HSE06 hybrid DFT predicts that In3GaNSb3 (Pm) has a density of states within about 0.2 eV of the Fermi level of 0.079 states/eV per atom.

GGA-PBEsol predicts that manganese rhodium cobalt germanide (MnRhCoGe) (F-43m) (+1% uniaxial strain along [111]) has a density of states within about 0.2 eV of the Fermi level of 0.278 states/eV per atom, a mean Fermi velocity of 5.857 10⁵ m/s, a spin polarisation near the Fermi level of 87.16 %, a largest spin moment on one atom of 3.328 μB, a magnetocrystalline anisotropy (positive for an easy axis) of 0.009 meV/atom and a magnetocrystalline anisotropy per volume (positive for an easy axis) of 0.109 MJ/m³.

TASK gives chromium bismuth oxide (CrBiO3) (Pm-3m) (remark: not the ground state) a density of states within about 0.2 eV of the Fermi level of 0.024 states/eV per atom, a spin polarisation near the Fermi level of 98.92 % and a largest spin moment on one atom of 2.893 μB. As measured, CrBiO3 (monoclinic distorted perovskite, C2/c) has an ordered moment of 2.55 μB (powder, for Cr, neutron diffraction).

PBEsol+SOC gives yttrium ruthenium boride (YRu3B2) (P6/mmm) a density of states within about 0.2 eV of the Fermi level of 0.634 states/eV per atom.

LDA (VWN) gives the Cu-Zr compound CuZr (Pm-3m) a density of states within about 0.2 eV of the Fermi level of 1.341 states/eV per atom and a mean Fermi velocity of 3.098 10⁵ m/s.

r2SCAN meta-GGA predicts that titanium chromium nitride (Ti2Cr2N3) (I4/mmm) has a density of states within about 0.2 eV of the Fermi level of 0.584 states/eV per atom.

DFT-LDA predicts that PbSnSe3 (P4/mbm) has a density of states within about 0.2 eV of the Fermi level of 0.413 states/eV per atom.

GGA-PBEsol gives gold vanadium telluride (Au3VTe4) (P-42m) a density of states within about 0.2 eV of the Fermi level of 0.355 states/eV per atom.

vdW-DF2 gives Zr2Ru3IrSi2Ge (Amm2) a density of states within about 0.2 eV of the Fermi level of 0.531 states/eV per atom.

GGA-PBEsol predicts that Au5Cu3 (P4/mmm) has a density of states within about 0.2 eV of the Fermi level of 0.278 states/eV per atom, a shear modulus (Hill average) of 35.97 GPa, a Young's modulus (Hill average) of 100.9 GPa, an elastic constant C11 of 223.5 GPa, an elastic constant C12 of 141.8 GPa and an elastic constant C13 of 160.1 GPa.

r2SCAN+rVV10 predicts that La3In2Ga (P-3m1) has a density of states within about 0.2 eV of the Fermi level of 0.448 states/eV per atom.

GGA-PBEsol gives the Sc-Sn compound Sc3Sn (Pm-3m) a density of states within about 0.2 eV of the Fermi level of 1.989 states/eV per atom and a mean Fermi velocity of 1.777 10⁵ m/s.

r2SCAN meta-GGA gives the Ag-Pd-Al compound Ag5PdAl (P1) (at 16 GPa) a density of states within about 0.2 eV of the Fermi level of 0.272 states/eV per atom.

BLYP predicts that IrCu4 (Immm) has a density of states within about 0.2 eV of the Fermi level of 0.566 states/eV per atom.

GGA-PBEsol gives Na2IrBr6 (Fm-3m) a density of states within about 0.2 eV of the Fermi level of 0.741 states/eV per atom.

mTASK gives ordered In0.75Ga0.25As0.75P0.25 (P4/mmm) (-2.4% biaxial strain in the (001) plane) a density of states within about 0.2 eV of the Fermi level of 0.441 states/eV per atom.

GGA-PBEsol predicts that the Fe-Pt compound Fe3Pt (Immm) has a density of states within about 0.2 eV of the Fermi level of 0.787 states/eV per atom, a mean Fermi velocity of 3.361 10⁵ m/s, a spin polarisation near the Fermi level of -50.61 %, a largest spin moment on one atom of 2.683 μB and an orbital moment of the most magnetic element of 0.052 μB. When Fe3Pt (Pm-3m) is measured, the ordered moment is 2.7 μB (for Fe).

DFT-LDA predicts that potassium ruthenium bismuth oxide (KRuBi2O6) (R3) (-3.6% biaxial strain in the (0001) plane, other dimensions held) has a density of states within about 0.2 eV of the Fermi level of 0.488 states/eV per atom and a largest spin moment on one atom of 0.000 μB.

r2SCAN-L gives the Hf-Rh-Ir compound Hf5RhIr4 (P4/mmm) (on the lattice of Hf5RhCo4) a density of states within about 0.2 eV of the Fermi level of 0.998 states/eV per atom.

HSE06 hybrid DFT gives tungsten aluminum sulfide (WAlS4) (Cmmm) a density of states within about 0.2 eV of the Fermi level of 0.252 states/eV per atom.

HSE06 hybrid DFT predicts that the Rh-Pd-Pt compound Rh2Pd3Pt3 (C222) has a density of states within about 0.2 eV of the Fermi level of 1.098 states/eV per atom.

DFT-LDA predicts that the Ir-Sn compound Ir3Sn4 (C2/m) (-3.6% uniaxial strain along [100]) has a density of states within about 0.2 eV of the Fermi level of 0.539 states/eV per atom.

r2SCAN meta-GGA gives barium manganese vanadium oxide (Ba2MnVO6) (Fm-3m) (at 10 GPa) (remark: doubtful) a density of states within about 0.2 eV of the Fermi level of 0.260 states/eV per atom, a spin polarisation near the Fermi level of -55.87 % and a largest spin moment on one atom of 2.507 μB.

DFT-LDA predicts that tantalum tungsten sulfide (TaW2S6) (Cm) (+1.6% uniaxial strain along [010], other dimensions held) has a density of states within about 0.2 eV of the Fermi level of 0.293 states/eV per atom.

r2SCAN meta-GGA predicts that gadolinium cobalt lead silicide (GdCoPbSi2) (Aem2) (at 10 GPa) has a density of states within about 0.2 eV of the Fermi level of 0.354 states/eV per atom, a spin polarisation near the Fermi level of -0.07 % and a largest spin moment on one atom of 6.785 μB.

GGA-PBEsol gives molybdenum copper boride (MoCu2B4) (Immm) a density of states within about 0.2 eV of the Fermi level of 0.562 states/eV per atom.

DFT-LDA predicts that the Nb-Pd compound NbPd2 (Immm) (at 9 GPa) has a density of states within about 0.2 eV of the Fermi level of 0.596 states/eV per atom and a mean Fermi velocity of 5.716 10⁵ m/s.

rMS-RPBEl gives Pt3SSe3Te2 (Cm) (+2% biaxial strain in the (001) plane) a density of states within about 0.2 eV of the Fermi level of 0.304 states/eV per atom.

r2SCAN meta-GGA predicts that the Pt-Co-Ni compound PtCoNi4 (Pmmm) has a density of states within about 0.2 eV of the Fermi level of 0.970 states/eV per atom, a spin polarisation near the Fermi level of -68.31 % and a largest spin moment on one atom of 2.041 μB.

r2SCAN meta-GGA predicts that the Hf-Ru-Zn compound Hf4Ru3Zn (P4/mmm) (on the lattice of Hf4Fe3Zn) has a density of states within about 0.2 eV of the Fermi level of 0.213 states/eV per atom, a shear modulus (Hill average) of 113.7 GPa, a Young's modulus (Hill average) of 295.0 GPa, an elastic constant C11 of 432.8 GPa, an elastic constant C12 of 152.4 GPa and an elastic constant C13 of 168.9 GPa.

HSE03 predicts that scandium zirconium iron germanide (ScZrFeGe2) (C2/m) has a density of states within about 0.2 eV of the Fermi level of 0.492 states/eV per atom.

HSE06 hybrid DFT gives InAlPBi (P3m1) a density of states within about 0.2 eV of the Fermi level of 0.096 states/eV per atom.